First-principles data

Formula, Symmetry, Case, experiment, Theory, Result
TaGeSi, I4mm, (103) surface, -, DFT-r2SCAN, γ_surf 1.8 J/m^2
InSr₂SbO₆, P2₁/c, (111̄) facet, -, DFT-r2SCAN, γ_surf 1.3 J/m^2
Na₂B₄O₇, I4₁cd, -, -, DFT-r2SCAN, largest e33 over all crystal orientations 0.40 C/m²; maximum longitudinal piezoelectric strain coefficient 17.5 pC/N; maximum longitudinal piezoelectric voltage coefficient 276.2 mV m/N; maximum shear piezoelectric coefficient 22.3 pC/N; hydrostatic piezoelectric coefficient dh 0.9 pC/N; max. k_t² 3.7 %
RuTeSe, P213, -, -, r2SCAN+rVV10, bulk modulus K 137 GPa
TaFePb₂O₆, I4mm, -, "TaFePb2O6 (alloy, R3m): ordered moment = 3.08 μB (for Fe, 10 K, neutron powder diffraction)", r2SCAN+U, maximum atomic magnetic moment μ_max 3.86 μ_B; spontaneous magnetization 0.00 T; E(lowest non-FM order) − E(FM) -11.7 meV per magnetic atom
Ni₃Hg₂SbO₈, P4₃2₁2, -, -, r2SCAN+U, maximum atomic magnetic moment μ_max 1.68 μ_B; spontaneous magnetization 0.00 T; E(lowest non-FM order) − E(FM) -1 meV per magnetic atom
K6Ni3Sb2P4, Cmcm, -, -, DFT-r2SCAN, bulk modulus K 23 GPa
RhAl3, Cmcm, -, -, DFT-r2SCAN, formation energy from the elements -0.7 eV atom⁻¹
Mo₂WO₆, P4₂/mnm, -, -, r2SCAN+U, maximum atomic magnetic moment μ_max 1.67 μ_B; spontaneous magnetization 0.00 T; E(lowest non-FM order) − E(FM) -66 meV per magnetic atom
Fe₃RbTe₃, P2₁/m, -, -, DFT-r2SCAN, shear modulus 10 GPa; Young's modulus 27 GPa
Al₃₁BeAs₃₂, P4̄3m, -, -, DFT-r2SCAN, orientationally averaged coefficient of linear thermal expansion αL at room temperature from fully quasiharmonic r²SCAN calculations 4.8 10⁻⁶/K; degree of cancellation of the positive thermal expansivity contribution by negative-γ phonon modes at room temperature (r2SCAN meta-GGA) 19 %
NbTiInO₆, P4₂nm, -, -, DFT-r2SCAN, magnetization M 0.0 μB per atom